DFT results

compound, symmetry, case, functional, remark, result, measured
monoclinic LaAgSeTe, "P21/c, monoclinic", -, PBE0@PBE, -, computed E_gap 2.04 eV, -
Ga4Al2P3Sb3, P-4m2, P-4m2 order with 44% unlike pairs, DFT (PBE), -, computed lowest direct band-gap energy E_dir 0.261 eV, -
trigonal SnGe, "P3m1, trigonal", -, r2SCAN meta-GGA, -, volumetric mass density 6.690 g cm⁻³; ⟨d_NN⟩ 2.929 Å; cell parameter a 3.321 Å; c 9.947 Å; mean distance between the germanium site and the 12 closest atoms 3.125 Å, -
Na4LiF5, R-3m, +1% uniaxial strain along [0001], DFT (PBEsol), -, atomic volume 11.7 A^3/atom, -
wurtzite ZnS, "P63mc, hexagonal", -1.6% biaxial strain in the (0001) plane, WC, -, atomic volume 19.3 A^3/atom, unstrained ZnS (P63mc): volume = 19.81 Å³/atom (diffraction)
tetragonal Sb2IrCoO6, "P4mm, tetragonal", -, rev-vdW-DF2, -, density of states N(E) averaged over approximately E_F ± 0.2 eV 0.503 states/eV per atom; DOS spin polarization near E_F -21.76 %; largest on-site spin moment 0.966 μB, -
Ga5AlP2As4, R3, at 2 GPa, HSE06@PBE, -, computed E_gap 1.73 eV, -
η-MgZn2, P63/mmc, -, r2SCAN meta-GGA, -, cell parameter a 5.148 Å; c 8.366 Å; volumetric mass density 5.363 g cm⁻³; ⟨d_NN⟩ 2.691 Å; shortest distance between zinc and a neighbouring atom 2.525 Å, "a = 5.2, c = 8.48 Å (β'2, hexagonal, disc precipitate in Mg-Zn alloy); MgZn2 (η', distorted Ni2In (B8_2) type, P21/m): density = 4.34 g/cm³ (density from lattice constants, precipitate in Al-Zn-Mg alloy, electron diffraction)"
monoclinic K3GaS3, "P21/c, monoclinic", -, HSE06 hybrid DFT, -, computed E_gap 3.73 eV, -
cubic perovskite LaAlO3, -, -1.6% uniaxial strain along [111], GW (G0W0@PBE), -, computed lowest direct band-gap energy E_dir 4.855 eV, "unstrained LaAlO3 (R-3c): band gap = 5.6 eV (single crystal, optical measurement)"
CsPbClBr2, P4/mmm, -, DFT-LDA, -, computed lowest direct band-gap energy E_dir 1.141 eV, "CsPbClBr2 (alloy, Pnma): band gap = 2.59 eV"
trigonal MgZnO2, "P3m1, trigonal", +1.6% uniaxial strain along [0001], PBE+D3, -, m_h* (harmonic average over directions) 0.963 m_e, -
MgCdSSe, R3m, -, PET-OMat-S (machine-learned potential), -, atomic volume 26.5 A^3/atom, -
monoclinic Ni4AgCuBi2, "Pm, monoclinic", -, AM05, doubtful: it includes the strain energy of another functional's geometry, E_f 0.16 eV atom⁻¹, -
cubic Tl2SnCl6, "Fm-3m, cubic", "-3.6% biaxial strain in the (001) plane, other dimensions held", r2SCAN meta-GGA, -, total energy per atom referenced to zero strain 10.90 meV atom⁻¹; mean biaxial stress (tension positive) -1.964 GPa, -
tetragonal Co2YSi2, "I4/mmm, tetragonal", -, DFT (PBE), -, volumetric mass density 5.955 g cm⁻³; ⟨d_NN⟩ 2.421 Å; cell parameter a 3.877 Å; c 9.756 Å; mean distance between the yttrium site and the 16 closest atoms 3.065 Å, "a = 3.888, c = 9.734 Å (powder, X-ray diffraction)"